First-principles data

Task: estimate the GFN1-xTB (tight binding) result for GaAlPAs (space group Pmm2) (-0.5% biaxial strain in the (001) plane).
Answer: V/N 22.1 A^3/atom

Task: estimate the PET-OMat-S (machine-learned potential) result for ZrTi2N3 (space group Immm).
Answer: V/N 10.6 A^3/atom

Task: estimate the EAM (force field) result for hexagonal close-packed Pd (+1% equibiaxial strain in (10-10)).
Answer: V/N 15.0 A^3/atom
In experiments on unstrained Pd (Fm-3m), the volume is 14.71 Å³/atom (diffraction).

Task: estimate the SevenNet-l3i5+D3(BJ) (machine-learned potential) result for KHgSb (space group P6_3/mmc) (remark: doubtful: it relaxed to a cell whose proportions differ from the given one's by over 8%).
Answer: V/N 32.3 A^3/atom

Task: estimate the optB88-vdW result for rock-salt CaS (space group Fm-3m) (+0.75% biaxial strain in the (001) plane).
Answer: V/N 23.2 A^3/atom
In experiments on unstrained CaS (Fm-3m), the volume is 23.03 Å³/atom (diffraction).

Q: What does DFT-PBEsol give for Sn4Ge3C (space group P-43m) (+1.2% axial strain in the [111] direction)?
A: The V/N is 25.0 A^3/atom.

Task: estimate the PET-OMat-S (machine-learned potential) result for HfNbC2 (space group P4/mmm) (+4.5% equibiaxial strain in (001)).
Answer: V/N 12.8 A^3/atom

Task: estimate the MACE-MPA-0 (machine-learned potential) result for Fe3CoNi8 (space group Pmmm) (-1.2% equibiaxial strain in (001)).
Answer: V/N 11.1 A^3/atom

Q: What does DFT-PBEsol give for FeTaO2Se2 (space group P2/m) (+1.5% axial strain in the [001] direction)?
A: The V/N is 15.7 A^3/atom.

Task: estimate the GFN1-xTB (tight binding) result for ordered Sn0.0625Ge0.0625Si0.875 (space group P-42m).
Answer: V/N 22.6 A^3/atom

Task: estimate the DFT-PBEsol result for Hf3IrSi4 (space group Pm).
Answer: V/N 15.9 A^3/atom

Task: estimate the SevenNet-0+D3(BJ) (machine-learned potential) result for YAlO3 (space group R-3c) (+2.25% biaxial strain in the (0001) plane).
Answer: V/N 10.5 A^3/atom
In the lab, unstrained YAlO3 (P63/mmc) shows a volume of 12.34 Å³/atom (diffraction).